Calculated properties

According to r2SCAN+D3(BJ), Br on the Te site (next to 3 Sb) in InSbSTe2 in R3m, #160 (1 in 14) has a theoretical largest energy gap near the Fermi level of 0.824 eV and a theoretical energy of the lowest unoccupied state relative to the highest occupied state of 0.000 eV.

At the SCAN level, a (100) film of MoPt (about 11 Å thick ({0001} on the underlying hexagonal axes)) shows a work function of 5.21 eV.

According to DFT (PBE), a sheet of Sc6Se3TeS5 (remark: doubtful) has an electron affinity of 5.09 eV.

At the revPBE level, the (010) surface of HfZrO4 in Pmmn (3.6 Å film) shows a valence band maximum below the vacuum level of 5.92 eV.

According to DFT (PBE), the PtNi3 (100) surface in C2/m, #12 (8.5 Å film) has a work function of 5.22 eV.

At the DFT (PBEsol) level, a neutral O vacancy defect (next to 1 Ga and 3 In) in ScInGa2O6 in P-3m1, #164 (30-atom cell, from the pure elements) shows a ΔEf of 4.38 eV.

At the vdW-DF2 level, the Al5GaSb6 (010) surface in Cm, #8 (13.2 Å film) shows an electron affinity of 3.87 eV.

At the DFT (PBE) level, LaYScAlO6 in R3, #146 (remark: doubtful: the cell and its end members may not have kept one structure) shows a ΔE_mix vs. R-3 La2ScAlO6 and R-3 Y2ScAlO6 of 4.535 meV atom⁻¹.

Experimentally, NbGe2 (P6222) has a formation enthalpy of -20.8 kcal/mol, or -0.301 eV/atom (298 K). At the r2SCAN meta-GGA level, NbGe2 in I4/mmm, #139 (remark: doubtful: it includes the strain energy of another functional's geometry) shows a formation energy per atom of -0.26 eV per atom.

At the DFT (PBEsol) level, a freestanding sheet of GeCrTe3 shows a unit-cell parameter a of 6.799 Å and a thickness between the outermost atoms of 3.390 Å.

According to DFT (PBEsol), Al4PAs2Sb in Cm, #8 has a mean interatomic distance between aluminum and its 4 nearest neighbouring atoms of 2.489 Å.

According to DFT-LDA, Cd on the In site (site 1 of 2) in MgIn3 in I4/mmm, #139 (1 in 27) has a N(E) within ~0.4 eV of EF of 0.449 states/eV per atom.

According to DFT (PBEsol), the perovskite BaZrS3 (100) surface (10.6 Å film) has a surface formation energy of 0.61 J/m^2.

According to DFT (PBE), the CdSb (001) surface in Pbca, #61 (8.7 Å film) has a surface formation energy of 0.23 J/m^2.

At the DFT (PBEsol) level, Na6AsPSe8 in P-4 shows a formation energy per atom of -0.71 eV per atom.

At the DFT (PBE) level, a (010)-oriented film of YScInN3 (about 7 Å thick (on the ordered crystal's own axes)) shows a valence band maximum below the vacuum level of 3.88 eV.

According to DFT (PBEsol), a neutral Be vacancy defect in Be4TiV in F-43m, #216 (24-atom cell, from the pure elements) has a ΔEf of 2.36 eV.

According to DFT (PBEsol), the Sc3AlN4 (100) surface in I4/mmm, #139 (4.4 Å film) has a mean NN distance of 2.050 Å, a vertical distance between the film's topmost and bottommost nuclei of 2.437 Å and a shortest interatomic contact of 1.978 Å.

At the DFT (PBEsol) level, InAl2P3 in Imm2, #44 shows a formation energy per atom of -0.45 eV per atom.

According to HSE06@PBE, the (100) surface of InAlN2 in Pmn21 (6.6 Å film) has an electron affinity of 3.97 eV.

At the AM05 level, a neutral Al vacancy defect in In2GaAlSb4 in P1, #1 (32-atom cell, from the pure elements) (remark: doubtful: it includes the strain energy of another functional's geometry) shows a ΔEf of 2.32 eV.

According to MACE-MPA-0 (machine-learned potential), NdMn6Si3Ge3 in P3m1 has a formation energy per atom of -0.35 eV per atom.

At the DFT-LDA level, Nb2VSn in Ama2 (remark: doubtful: it includes the strain energy of another functional's geometry) shows a ΔE_mix vs. Pm-3n V3Sn and Pm-3n Nb3Sn of 36.23 meV atom⁻¹.

According to HSEsol, the Cd2SeTe (11-20) surface in P3m1, #156 (9.1 Å film) has a valence band maximum below the vacuum level of 6.19 eV.

According to MACE-MPA-0 (machine-learned potential), the NiPt (11-20) surface in P-6m2, #187 (6.8 Å film) has a surface formation energy of 1.89 J/m^2.

At the DFT (PBEsol) level, Fe4Co in C2/m, #12 (remark: doubtful) shows a N(E) within ~0.2 eV of EF of 1.588 states/eV per atom.

According to HSE06@PBE, a (001) film of KI (about 11 Å thick, with Cs for the outermost K) has an electron affinity of 0.98 eV.

As measured, HfN (Fm-3m) has a shear modulus of 174 GPa (rock salt), a Young's modulus of 411 GPa (rock salt), a C11 of 679 GPa (295 K, neutron scattering), a C12 of 119 GPa (295 K, neutron scattering) and a C44 of 150 GPa (rock salt). At the DFT (PBEsol) level, rocksalt HfN in Fm-3m, #225 shows a N(E) within ~0.4 eV of EF of 0.302 states/eV per atom, a Hill-averaged shear modulus GH of 169.9 GPa, a Hill Young's modulus EH of 427.4 GPa, a single-crystal elastic constant C11 of 648.1 GPa, a single-crystal elastic constant C12 of 116.4 GPa and a single-crystal elastic constant C44 of 125.0 GPa.

According to DFT (PBEsol), neutral Ca on the Zn site in CaZn2P2 in P-3m1, #164 (30-atom cell) has an average outward displacement of the defect's nearest neighbors of 0.177 Å and a maximum change in position of a host atom of 0.191 Å.

At the DFT (PBE) level, a neutral Al vacancy defect (site 4 of 6) in Al3AsSb2 in P3m1, #156 (36-atom cell) (remark: doubtful) shows a net magnetic moment of the simulation cell (spin only) of 0.000 μ_B and a maximum atom-resolved spin moment of 0.000 μ_B.

According to r2SCAN+D3(BJ)-ATM, a neutral S interstitial in ZrTiS4 in P-3m1 (24-atom cell) (remark: doubtful) has a net magnetic moment of the simulation cell (spin only) of 0.248 μ_B and a maximum atom-resolved spin moment of 0.042 μ_B.

According to WC, a freestanding sheet of MnPtSe3S has a net magnetic moment μ of 0.50 μB/atom.